- FeCo in R-3m: DFT (PBE) N(E) within ~0.2 eV of E_F 1.089 states/eV per atom, mean Fermi velocity ⟨v_F⟩ 2.884 10⁵ m/s, electron spin polarization in an energy window around E_F -64.98 %, largest atomic spin magnetic moment 2.505 Bohr magnetons; vs lab value: FeCo (Pm-3m): ordered moment = 2.9 μB (for Fe, ordered alloy, neutron diffraction and magnetometer)
- fcc palladium: EAM (force field) arithmetic mean of the Voigt and Reuss shear moduli 49.39 GPa, polycrystalline Young's modulus (Hill) 136.6 GPa, C11 232.8 GPa, C12 175.7 GPa, C44 71.31 GPa, Poisson's ratio (Voigt–Reuss–Hill average) 0.383; vs lab value: shear modulus = 43 GPa (polycrystal, coarse-grained, fully dense), Young's modulus = 123 GPa (fcc), C11 = 222.13 GPa (single crystal, 293 K, ultrasonic), C12 = 176.1 GPa (0 K, adiabatic), C44 = 71.37 GPa (single crystal, 293 K, ultrasonic), Poisson's ratio = 0.39 (fcc)
- ScTiN2 in Pmmn: DFT (PBE) N(E) within ~0.4 eV of E_F 0.305 states/eV per atom
- TiGeSi in Fdd2: BLYP N(E) within ~0.4 eV of E_F 0.381 states/eV per atom
- Ni3Co4VSi4 in Pm, Al atom occupying a Ni lattice site (Al_Ni) (site 2 of 3), 1 in 6: PW91 N(E) within ~0.4 eV of E_F 0.755 states/eV per atom
- NiCu3 in Pm-3m: EAM (force field) cell volume per atom 11.8 Å^3/atom
- diantimony triselenide (Sb2Se3) in Pnma, 2D form, 3 layers: r2SCAN+rVV10 ionization potential 5.16 eV; vs lab value: Sb2Se3 (orthorhombic, Pbnm setting, Pnma): ionisation energy = 5.13 eV ((100) face, XPS valence band edge and secondary electron cut-off)
- gold (Au) in Im-3m: DFT (PBE) N(E) within ~0.2 eV of E_F 0.292 states/eV per atom, mean Fermi velocity ⟨v_F⟩ 13.73 10⁵ m/s
- V3MoO8 in Immm: DFT-LDA (remark: doubtful) ΔH_f -2.69 eV per atom
- GeC7 in P-43m: HSE06 hybrid DFT computed band-gap energy 3.40 eV
- Hf2SSe2Te in P3m1, Sb atom occupying a Te lattice site (Sb_Te), 1 in 4: DFT-LDA (remark: doubtful: it includes the strain energy of another functional's geometry) energy of substitution 1.21 eV
- Cd3ZnSe4 in P3m1, (11-20) surface, 10.5 Å film: DFT-LDA ionization potential 5.82 eV
- Ge3Si3N8 in R3, neutral N vacancy (next to 3 Si), 28-atom cell, from the pure elements: PET-OMat-S+D3(BJ) (machine-learned potential) formation energy E_f 4.83 eV
- chalcopyrite cadmium germanium diarsenide in I-42d: r2SCAN meta-GGA cell volume per atom 25.3 Å^3/atom
- AlInCu2O4 in P2/m, neutral missing Cu atom (v_Cu) (site 1 of 2), 32-atom cell: vdW-DF computed width of the largest electronic gap close to E_F 1.248 eV, computed HOMO-LUMO energy gap ΔE_HL 0.000 eV
- TaBiS4 in Cm, 2D form, 4 layers: PBE+D3(BJ) mean nearest-neighbor separation 2.490 Å, thickness t measured between outermost atomic centres 20.76 Å, average interlayer spacing 5.840 Å